Formula	Symmetry	Case	experiment	Method	Remark	Result
Sn3PdLa4	#25	neutral tin vacancy defect (VSn) (site 3 of 3), cell size N_atoms = 32	-	r2SCAN+SOC	-	density of states within about 0.4 eV of the Fermi level 0.835 states/eV per atom
Ga2PSb	#122	-	-	r²SCAN	-	volume 24.1 Å³/atom
BaHfSe3	Cmcm	(010) surface, 10.7 Å film	-	r2SCAN+SOC	doubtful: it includes the strain energy of another functional's geometry	surface energy 0.27 J/m2
orthorhombic InS	Pnnm	Re substituting for In, 1 in 16	undoped InS (Pnnm): band gap 1.9 eV (single crystal, 300 K, optical measurements)	HSE	doubtful	theoretical widest gap near the Fermi level 0.221 eV; theoretical gap between filled and empty levels 0.221 eV
InTlCu2S4	#82	titanium at the indium position (TiIn), substituted fraction x = 1/4	-	r²SCAN	-	lattice constant a 5.574 Å; lattice constant c 11.13 Å; mean distance from the doped site to its 4 nearest neighbours 2.323 Å; change in volume per atom -0.593 %
IrPTe	Pbca	As substituting for P, 1 in 8	-	GGA-PBEsol	-	substitution energy 0.39 eV
(101) NiPt2Y3 surface	#123	t_film = 13.0 Å	-	r2SCAN+rVV10	-	work function 3.66 eV
Mo4S4Se3Te	#8	neutral tellurium self-interstitial (Te_i), 24-atom supercell, elemental reference states	-	rVV10	-	defect formation energy 2.88 eV
ZnK3F6	#2	-	-	MS1	-	density of states within about 0.4 eV of the Fermi level 0.590 states/eV per atom
NbTa2N3	#174	bismuth at the tantalum position (BiTa) (3-fold site), substituted fraction x = 1/12	-	GGA-PBEsol	-	density of states within about 0.4 eV of the Fermi level 0.146 states/eV per atom
defect chalcopyrite Ga2MnS4	-	-	-	r²SCAN	-	largest spin moment on one atom 4.364 μB
Mg2Cd3Se2Te3	Imm2	(010) surface, 8.9 Å film	-	mBEEF	-	electron affinity 3.97 eV
TlPtAsO6	P312	(11-20) surface, 10.2 Å film	-	r2SCAN-L	-	ionization energy 6.75 eV
NiCdRbCsF6	#216	-	-	MACE-MPA-0 (machine-learned potential)	not the ground state	bulk modulus 54 GPa
GaAgPtMg	#216	-	-	r²SCAN	-	lattice constant a 6.326 Å
L21 GaMnCo2	-	-	-	PBEsol+DMFT	-	largest lasting moment of a d shell in the paramagnet 3.241 μB; largest instantaneous moment of a d shell 3.463 μB
(101) Cu4Pt3 surface	#139	t_film = 8.2 Å	-	GGA-PBEsol	-	work function 5.04 eV
GaY4TeSe2	#10	tin at the gallium position (SnGa), substituted fraction x = 1/4	-	r2SCAN+rVV10	-	density of states within about 0.4 eV of the Fermi level 0.342 states/eV per atom
CuPdBiSe3	P212121	(001) surface, 20.0 Å film	-	TM	-	ionization energy 4.95 eV
(010) GaAgTe2 surface	#14	t_film = 8.2 Å	-	HISS+SOC	-	ionization energy 5.80 eV
NiTiGe2	#129	-	-	r²SCAN	-	density of states within about 0.2 eV of the Fermi level 0.708 states/eV per atom
AlGaFe2	#225	neutral iron antisite on the aluminum site (FeAl), cell size N_atoms = 32	-	SCAN+rVV10	doubtful: the cells may be in different spin or electronic states, so their differences needn't come from the stated change	density of states within about 0.4 eV of the Fermi level 0.958 states/eV per atom; spin polarisation near the Fermi level -47.91 %; net spin moment of the cell 30.41 μB; largest spin moment on one atom 2.573 μB
SnLa2O	#129	-	-	GGA-PBEsol	-	volume 25.7 Å³/atom
HgZn2SSe2	Cm	(010) surface, 4.0 Å film	-	r²SCAN	-	theoretical band gap 2.28 eV